Ga2ScAl3N4P2 (Cm)
functional: DFT-PBEsol
remark: doubtful: it includes the strain energy of another functional's geometry
E_f: -0.85 eV/atom

Cr3Mn4 (I4/mmm)
functional: vdW-DF-cx
DOS within ~0.2 eV of EF: 1.307 states/eV per atom

BaIn4GeSi2 (P4/mmm)
functional: SevenNet-0 (machine-learned potential)
E_f: -0.12 eV/atom

CaOF (C2/m)
functional: hybrid DFT (HSE06)
E_f: -3.03 eV/atom

Fe6GaGe (P-6m2), -3% biaxial strain parallel to (0001)
functional: DFT-PBEsol
DOS within ~0.2 eV of EF: 0.842 states/eV per atom
near-EF spin polarization: 4.07 %
maximum site-projected spin moment: 1.990 μB
E_strain: 27.46 meV/atom
average of the two in-plane principal stresses (tension taken as positive): -12.89 GPa

LiCa2RuO6 (I4/m), -0.8% [110] uniaxial strain
functional: DFT-PBEsol
atomic volume: 10.8 Å³ per atom

NaSc2SbO6 (R3)
functional: SevenNet-0 (machine-learned potential)
Voigt–Reuss–Hill shear modulus: 54.78 GPa
polycrystalline Young's modulus (Hill): 142.6 GPa
second-order elastic constant C11: 212.6 GPa
second-order elastic constant C12: 101.1 GPa
second-order elastic constant C13: 69.26 GPa
second-order elastic constant C33: 181.7 GPa

WMoPd4 (P4/mmm)
functional: r2SCAN+rVV10
DOS within ~0.2 eV of EF: 0.720 states/eV per atom

NaBe2Zn2P3 (R3m), R3m atomic arrangement with 67% mixed pairs
functional: DFT (r2SCAN)
E_f: -0.36 eV/atom

ZrNbW4Cr2N4 (I4mm), -2.4% [001] uniaxial strain
functional: DFT-PBEsol
theoretical band gap: 0.00 eV

MgCo6GaC2 (Fm-3m), +3% uniaxial strain along [111]
functional: DFT-PBEsol
theoretical band gap: 0.00 eV

SrAu2O2 (I4_1/amd)
functional: hybrid DFT (HSE06)
E_f: -1.11 eV/atom

La2Pt3ZnSn4 (P-4m2), -1.5% biaxial strain parallel to (001)
functional: OFR2
DOS within ~0.2 eV of EF: 0.408 states/eV per atom

Y3Sc2In2N7 (I4/mmm)
functional: DFT-PBEsol
remark: doubtful: the gap is so narrow that the bands may be inverted
effective mass of electrons: 0.18 m0

CaFeSi2 (Cmcm), pressure: 10 GPa
functional: PBEsol+DMFT
maximum PM-phase persistent d-shell moment: 0.382 μB
largest instantaneous d-shell moment m_inst: 1.656 μB
quasiparticle mass enhancement: 1.365

PtAu (Cmmm)
functional: EAM (force field)
atomic volume: 16.3 Å³ per atom

UAuSb2 (P4/nmm), +3% biaxial strain parallel to (001)
functional: HSEsol
net magnetic moment μ: 0.00 μB per atom
experimental value: unstrained UAuSb2 (P4/nmm): saturation moment per atom = 0.2 μB (1.9 K, spontaneous magnetization)

Au2AgPd2Zn2 (C2/m)
functional: PET-OMat-S (machine-learned potential)
Voigt–Reuss–Hill shear modulus: 26.20 GPa
polycrystalline Young's modulus (Hill): 73.21 GPa
Hill-averaged Poisson ratio: 0.397
isotropic aggregate VP: 3.511 km s⁻¹
S-wave velocity of the polycrystalline material: 1.451 km s⁻¹
θD^el: 193.5 K

VFe6Ni7 (P4/mmm)
functional: PET-OMat-S (machine-learned potential)
E_f: -0.07 eV/atom

CoWSb2 (P6_3/mmc)
functional: DFT (LDA)
remark: doubtful
DOS within ~0.2 eV of EF: 0.493 states/eV per atom

Bi2GeTe4 (I-4m2)
functional: PET-MAD-S 1.6 (machine-learned potential)
atomic volume: 33.7 Å³ per atom
experimental value: Bi2GeTe4 (R-3m): volume = 29.61 Å³/atom (diffraction)

CoPd2 (Cmcm), spins parallel
functional: hybrid DFT (HSE06)
net magnetic moment μ: 0.96 μB per atom

FeNbF6 (Fm-3m), FM state
functional: DFT-PBEsol
DOS within ~0.4 eV of EF: 0.570 states/eV per atom
near-EF spin polarization: -98.37 %
maximum site-projected spin moment: 3.492 μB
Voigt–Reuss–Hill shear modulus: 27.85 GPa
polycrystalline Young's modulus (Hill): 75.22 GPa
second-order elastic constant C11: 176.9 GPa

Hf6PdSn (P3)
functional: PET-OMAD-S (machine-learned potential)
E_f: -0.28 eV/atom